DFT results

* magnesium germanium phosphide (MgGeP₂) (#115), -0.5% uniaxial strain along [100]: HSE03 calculated E_g 0.83 eV; vs measured: unstrained MgGeP2 (sphalerite, F-43m): band gap = 2.0 eV
* KGeP (#160): DFT-HSE06 calculated E_g 1.38 eV
* Bi₂S₂ICl (#6): vdW-DF3-opt2 calculated E_g 1.59 eV
* MgHg2Se3 (P63mc): GW (G0W0@r2SCAN) calculated E_g 0.52 eV
* B2 MgLa (Pm-3m): DFT-HSE06 calculated E_g 0.00 eV; vs measured: band gap = 0 eV (a metal, no gap)
* Au₂SbAsS₄ (#1): DFT-PBEsol calculated E_g 0.71 eV
* MgZrN₂ (#141), -3% biaxial strain in the (001) plane: DFT-HSE06 calculated E_g 1.74 eV
* TaNbS₂ (#162): DFT-HSE06 calculated E_g 0.00 eV
* Ni₂ScGe₂ (#139): HSE12s+SOC calculated E_g 0.00 eV
* V₃Mo₂ (#166): DFT-HSE06 calculated E_g 0.00 eV
* ScNbO4 (C2/c), on the lattice of LuNbO4: DFT-HSE06 calculated E_g 4.90 eV; vs measured: unstrained ScNbO4 (monoclinic wolframite-type, P2/c): band gap = 4.8 eV (powder, UV-vis diffuse reflectance)
* scheelite-type ScVO4 (I41/a), +1.5% biaxial strain in the (001) plane: DFT-HSE06 calculated E_g 4.07 eV; vs measured: unstrained ScVO4 (I41/amd): optical gap = 3.49 eV (77 K, lowest band of the luminescence excitation spectrum)